{"compound": "Mn2FeCl7", "space_group": "P-1, triclinic", "method": "r2SCAN+rVV10", "conduction-band-edge exchange splitting ΔEex [eV]": 0.00}
{"compound": "YNi2", "space_group": "Fd-3m", "lab value": "volume 15.26 Å³/atom (diffraction)", "method": "DFT-PBE", "mean atomic volume [Å3/atom]": 15.5}